Computed values

compound & symmetry & system & theory & remark & result & measured \\
\hline
K5AgO2Se & P4/mmm & -1% uniaxial strain along [001] & HSE06 & - & calculated Eg^dir 2.857 eV; directionally averaged hole effective mass (harmonic mean) 1.903 m₀; elastic strain energy 0.459 meV per atom; σ_uniaxial (tensile > 0) -0.519 GPa & - \\
CrMn2Pd & No. 225 & - & PBEsol & doubtful & min. optical phonon freq. at Γ (imag. as negative) 181.2 cm⁻¹ & - \\
BaRhO3 & P63/mmc & - & PET-OMAD-S (machine-learned potential) & - & mean atomic volume 14.0 Å3/atom & - \\
Na2TcF6 & No. 164 & - & r2SCAN & - & formation energy per atom -2.51 eV per atom & - \\
MnFe5Al4 & No. 123 & - & PBEsol & - & net magnetization 0.39 μB per atom & - \\
Sr4Sc2C & No. 141 & - & r2SCAN & - & DOS within ~0.4 eV of EF 1.866 states/eV per atom & - \\
HfZrI4Cl2 & No. 5 & (001) in-plane biaxial strain of +2%, no out-of-plane cell relaxation & HSE06+D3(BJ) & - & calculated Eg^dir 0.747 eV & - \\
C8H12N4 & No. 2 & at a pressure of 2 GPa & r2SCAN+D3(BJ) & - & min. optical phonon freq. at Γ (imag. as negative) 93.39 cm⁻¹ & - \\
CaAuAg3 & No. 107 & - & MACE-MPA-0 (machine-learned potential) & - & formation energy per atom -0.27 eV per atom & - \\
Ni3S & No. 12 & at a pressure of 5 GPa & SOGGA & - & DOS within ~0.2 eV of EF 0.899 states/eV per atom & - \\
Zr2TiVS8 & P-3m1 & at 4 GPa & LDA & - & calculated energy band gap 0.00 eV & - \\
rhombohedral Ba2BiSbO6 & - & biaxially strained by -1% in the (0001) plane & PET-MAD-S 1.6 (machine-learned potential) & - & elastic strain energy 2.122 meV per atom; average of the two in-plane principal stresses (tension taken as positive) -2.154 GPa & - \\
BaTaIrO6 & No. 149 & - & r2SCAN & - & formation energy per atom -2.27 eV per atom & - \\
BaTeH6 & No. 5 & - & PBEsol & - & mean atomic volume 13.3 Å3/atom & - \\
Hg4ZnSeTe4 & No. 160 & - & r2SCAN & - & unit-cell parameter a 4.532 Å; unit-cell edge length c 55.56 Å; volumetric mass density 7.343 g/cm3; average nearest-neighbor distance 2.737 Å; shortest Hg–neighbor distance in the first coordination shell 2.670 Å; maximum distance from Hg to its first-shell neighbors 2.843 Å & - \\
Al5P2AsSb2 & R3m & R3m order with 43% unlike pairs & PET-MAD-S 1.6 (machine-learned potential) & - & mean atomic volume 24.4 Å3/atom & - \\
KZnN3O6 & No. 146 & - & CAM-B3LYP & - & mean atomic volume 12.4 Å3/atom & - \\
CoFe7 & No. 225 & - & r2SCAN & - & unit-cell parameter a 7.255 Å; volumetric mass density 7.826 g/cm3; average nearest-neighbor distance 2.565 Å & - \\
Sr2RuFeO6 & No. 12 & - & PBEsol & doubtful & mean atomic volume 11.5 Å3/atom & - \\
Nb6Mo & No. 148 & - & PET-OMAD-S (machine-learned potential) & - & Voigt–Reuss–Hill shear modulus 30.14 GPa; E_VRH 85.07 GPa; elastic stiffness c11 199.7 GPa; elastic stiffness c12 136.1 GPa; elastic stiffness c13 147.0 GPa; elastic stiffness c33 182.0 GPa & - \\
Co2Pt2Fe & No. 44 & - & SCAN+rVV10 & - & DOS within ~0.2 eV of EF 0.646 states/eV per atom; spin polarisation in the vicinity of the Fermi level -50.58 %; maximum local spin moment 3.080 μB & - \\
O & No. 136 & at a pressure of 4.5 GPa & rVV10 & - & net magnetization 1.00 μB per atom & - \\
Mn2Hg2SeTe3 & No. 8 & - & HSE06 & - & maximum local spin moment 4.514 μB & - \\
C10H8BCl2N2 & P-1 & at 2 GPa & HSE06+D3 & - & unit-cell parameter a 6.613 Å; b lattice parameter 8.418 Å; unit-cell edge length c 8.978 Å; volumetric mass density 1.730 g/cm3; average nearest-neighbor distance 1.216 Å; shortest N–neighbor distance in the first coordination shell 1.345 Å & C10H8BCl2N2 (P-1): a = 6.899, b = 8.749, c = 9.278 Å (100 K, X-ray diffraction, on the paper's own axes) \\